formula	space group	system	functional	remark	result	experimental value
hexagonal Mn₄AlC₂As	P6̄m2	N-for-C substitution, substitution level 1/8	LDA	-	density of states within about 0.4 eV of the Fermi energy 0.643 states/eV per atom; spin polarization near E_F -17.83 %; total magnetic moment per cell 26.65 Bohr magnetons; highest spin magnetic moment among all atomic sites 1.933 Bohr magnetons	-
La₃Bi₇	-	(010) slab, thickness of about 13 Å, with substitution of the outermost Bi by As	PBEsol	-	mean nearest-neighbour distance 3.349 Å; vertical height h between the lowest and highest atoms 9.917 Å; first-neighbor distance from a substitutional site to the film's host atoms 3.420 Å	-
hexagonal Ti₅Sb₃	P6₃/mcm	W-for-Ti substitution (8-fold site), substitution level 1/20	SevenNet-0 (machine-learned potential)	-	energy of substitution 1.85 eV	-
(101̄0) hexagonal NiCu surface	P6₃/mmc	t_film = 6.4 Å	PBEsol+DMFT	-	largest persistent d-electron local moment in the paramagnet 0.570 Bohr magnetons; largest instantaneous d-shell magnetic moment 1.016 Bohr magnetons; mass enhancement m*/m 2.659	-
rhombohedral Al₈C₃N₄	R3̄m	Sn-for-Al substitution (next to 1 C and 3 N), substitution level 1/24	LDA	doubtful: it includes the strain energy of another functional's geometry	energy of substitution 2.99 eV	-
(010) orthorhombic CdAs₂ surface	Pna2₁	t_film = 8.5 Å	r²SCAN	-	mean nearest-neighbour distance 2.497 Å; slab thickness between the outermost nuclei 7.265 Å; separation of the closest pair of atoms 2.314 Å	-
rock-salt InAs	-	Si-for-In substitution, doped with 6.25% silicon	MS-B86bl	doubtful: the k-mesh, or the interpolation on it, may be too coarse	density of states within about 0.4 eV of the Fermi energy 0.506 states/eV per atom	-
monoclinic AgCrTiS₄	P2	-	r2SCAN+rVV10	-	highest spin magnetic moment among all atomic sites 2.823 Bohr magnetons	-
(101̄1) rhombohedral Fe₃Ga₂ surface	R3̄m	t_film = 13.5 Å	BLYP	-	magnetic moment 1.31 μB/atom	-
(100) tetragonal Co₃Ag₂Cu₂ surface	I4mm	t_film = 6.6 Å	PBEsol	-	magnetic moment 0.72 μB/atom	-
orthorhombic TbNiAl₂	Cmcm	-	HSE06	-	magnetic moment 1.58 μB/atom	saturation moment per atom 1.755 μB (polycrystal, 2 K, isothermal magnetization)
triclinic Y₂Pd₃Pt₃Si	P1	-	HSE06	-	computed band-gap energy 0.00 eV	-